- AgGaSnO4 [I-4]: vdW-DF3-opt1 computed band gap 0.3 eV
- Cd7S2Se3Te2 [R3m]: r2SCAN computed band gap 0.4 eV
- wolframite TaInO4 [P2/c]: RS-DDH computed band gap 5.9 eV
- Cu2BaSe2 [P-3m1]: GAM computed band gap 0.6 eV; vs measured: Cu2BaSe2 (Pnma): band gap 1.63 eV (diffuse reflectance)
- ordered NiGa0.25Al0.75 [P4/mmm]: HISS computed band gap 0.0 eV
- Na3TeO3F3 [R3]: HSE12s+SOC computed band gap 5.0 eV
- NbAlBa2O6 [Fm-3m], uniaxially strained by +1% along [111]: r2SCAN computed band gap 3.4 eV
- Ta2NbMoS8 [Pmm2]: rVV10 computed band gap 0.0 eV
- TaHfGe [I4/mmm]: HSE06 computed band gap 0.0 eV
- Cu4Cs4Te3Se [Cm], uniaxially strained by -4.5% along [100]: HSE06 computed band gap 2.5 eV
- rock-salt YN [Fm-3m]: WC (remark: doubtful: the gap is so narrow that the bands may be crossed or inverted) computed band gap 0.1 eV; vs measured: band gap 1.5 eV
- W2InLuO8 [P-3m1], in the ScInW2O8 lattice: HSE06 computed band gap 4.9 eV